DFT results

| Compound | Space group | Case | Theory | Remark | Mean atomic volume [Å3/atom] | expt. |
|---|---|---|---|---|---|---|
| Y4Ir7Pb6 | Im-3m | +1% uniaxial strain along [001] | DFT (PBEsol) | - | 20.2 | - |
| cubic As1 Co1 Fe1 | No. 216 | - | PET-OMat-S (machine-learned potential) | - | 13.4 | - |
| rhombohedral ordered IrSbTe0.25S0.75 | No. 146 | - | MACE-MPA-0+D3(BJ) (machine-learned potential) | - | 19.4 | - |
| monoclinic Na2 S1 Se3 Sn1 Zn1 | No. 8 | - | DFT (LDA) | - | 24.1 | - |
| trigonal Al5 As3 In1 Sb3 | No. 156 | - | DFT (LDA) | - | 26.1 | - |
| rhombohedral Cr1 Fe3 | No. 166 | - | MEAM (force field) | - | 11.8 | - |
| triclinic C3 Mo1 Ta1 Ti2 | No. 1 | - | DFT (r2SCAN) | - | 11.8 | - |
| rhombohedral CO2 (carbon dioxide) | No. 167 | pressurized to 4 GPa | HSE06+D3 | - | 11.8 | CO2 (Pa-3) at ambient pressure: volume 14.82 Å³/atom (150 K, diffraction) |
| trigonal In1 Ni2 Pd1 Sb1 | No. 156 | biaxial ε∥ = +2%, (0001) plane | BEEF-vdW | - | 17.7 | - |
| orthorhombic Al1 In3 N5 Y1 | No. 44 | - | hybrid DFT (HSE06) | - | 14.8 | - |
| hexagonal B3 Mn2 | No. 194 | - | HISS | - | 7.6 | - |
| rhombohedral ordered In0.25Ga0.75As0.75P0.25 | No. 160 | - | DFT (r2SCAN) | - | 23.5 | - |
| zinc-blende indium antimonide | - | - | DFT (LDA) | - | 33.7 | volume 33.85 Å³/atom (diffraction) |
| cubic Cd1 Pd1 | No. 221 | - | rev-vdW-DF2 | - | 17.4 | Cd1 Pd1 (P4/mmm): volume 16.64 Å³/atom (diffraction) |
| orthorhombic Al1 Ga2 P3 | No. 21 | - | DFT (r2SCAN) | - | 20.3 | - |
| tetragonal Ca3 Cu1 N2 O1 | No. 123 | +3% [001] uniaxial strain | DFT (r2SCAN) | - | 15.1 | - |
| orthorhombic In2Te3 (indium(III) telluride) | No. 43 | - | PET-OMat-S (machine-learned potential) | doubtful: it relaxed to a cell whose proportions differ from the given one's by over 8% | 32.2 | In2Te3 (F-43m): volume 35.18 Å³/atom (diffraction) |
| monoclinic Ba1 O8 P2 S1 | No. 12 | - | MS0 | - | 13.4 | - |
| C2H8MgN2O4Te2 | P21/c | at 8 GPa | rVV10 | - | 10.8 | - |
| Hf2VSi2Ge | Cmmm | - | hybrid DFT (HSE06) | - | 16.3 | - |
| rhombohedral ordered GeS0.5Te0.5 | No. 160 | biaxial ε∥ = +0.75%, (0001) plane | MACE-MPA-0 (machine-learned potential) | - | 24.7 | - |
| orthorhombic Au2 Cr1 | No. 62 | pressurized to 3 GPa | hybrid DFT (HSE06) | - | 16.8 | - |
| monoclinic Ga5 Mg1 Pt4 | No. 8 | +2% [001] uniaxial strain | HSEsol | - | 16.3 | - |
| hexagonal Ge1 Zn3 | No. 194 | - | PET-OMat-S (machine-learned potential) | - | 16.6 | - |